Computed values

rhombohedral germanium telluride was studied in PBE0, where its calculated E$_g$^dir equals 1.297 eV.
Within HSE06@PBE, KNaH2S2 (Pm) (-0.5% biaxial strain in the (001) plane) is found to have a calculated E$_g$^dir of 3.896 eV.
GeSi$_2$O$_6$ (C2) (-1.2% uniaxial strain along [100]) was studied in HSE06 hybrid DFT, where its calculated E$_g$^dir equals 6.722 eV.
Within HSE06 hybrid DFT, 2H-copper aluminum oxide (P6$_3$/mmc) is found to have a calculated E$_g$^dir of 4.013 eV.
Within DFT-LDA, CdZn3S4 (P3m1) is found to have a calculated E$_g$^dir of 1.265 eV. In the lab, Cd0.25Zn0.75S (alloy, P63mc) shows a band gap of 3.2 eV (film, optical absorption).
Cd2SSe (Pm) (-0.5% uniaxial strain along [100]) was studied in HSE06@PBE, where its calculated E$_g$^dir equals 1.633 eV.
Al$_8$Se$_5$S$_3$ (Pm) (+0.8% biaxial strain in the (001) plane) was studied in PBE+D3(BJ), where its calculated E$_g$^dir equals 1.146 eV.
Within DFT (PBEsol), Zn$_4$S$_3$Se (P3m1) (+2% uniaxial strain along [11-20], other dimensions held) is found to have a calculated E$_g$^dir of 1.451 eV.
zinc silicon nitride (P3m1) (+1.5% biaxial strain in the (0001) plane, other dimensions held) was studied in vdW-DF-cx, where its calculated E$_g$^dir equals 0.568 eV.
An ultrathin sheet of zirconium diselenide was studied in DFT (PBEsol), where its calculated E$_g$^dir equals 1.051 eV.
marcasite-type ruthenium diarsenide was studied in DFT (PBE), where its calculated E$_g$^dir equals 0.779 eV.
Within HSE06 hybrid DFT, HgMg3S3Se (P3m1) is found to have a calculated E$_g$^dir of 2.177 eV.
Within GFN1-xTB (tight binding), SiGe (P3m1) is found to have a calculated E$_g$^dir of 0.792 eV.
An ultrathin sheet of Bi$_2$Sb$_4$Se$_3$Te$_6$ (+4% biaxial strain in its plane) was studied in HSE06 hybrid DFT, where its calculated E$_g$^dir equals 0.868 eV.
BiScO3 (I4/mcm) was studied in HSE06 hybrid DFT, where its calculated E$_g$^dir equals 2.176 eV.
Within HSE06 hybrid DFT, Pb4S3Se (R-3m) (-3% biaxial strain in the (0001) plane) (remark: doubtful: the gap is so narrow that the bands may be crossed or inverted) is found to have a calculated E$_g$^dir of 0.489 eV.